First-principles data

crystal, symmetry, case, method, result, experiment
trigonal Se, P3₂21, "(0001) biaxial strain, ε = +2.4%", LDA, calculated Eg^dir 0.658 eV, unstrained Se (P3221): smallest direct gap 1.95 eV (at an unstated temperature)
Ti2NbVN4, C2/m, "+3.6% biaxial strain in the (001) plane, other dimensions held", GFN1-xTB (tight binding), total energy per atom referenced to zero strain 35.62 meV/atom; mean in-plane stress σ∥ (positive = tensile) 16.42 GPa, -
Mn3AlB6O15, R3, -, PBE+U, maximum local spin moment 3.920 μ_B, -
ordered Zn₀.₂₅Cd₀.₇₅O, P4̄3m, under uniaxial strain of +2.25% in the [001] direction, MACE-MPA-0 (machine-learned potential), average volume per atom 15.7 Å^3/atom, -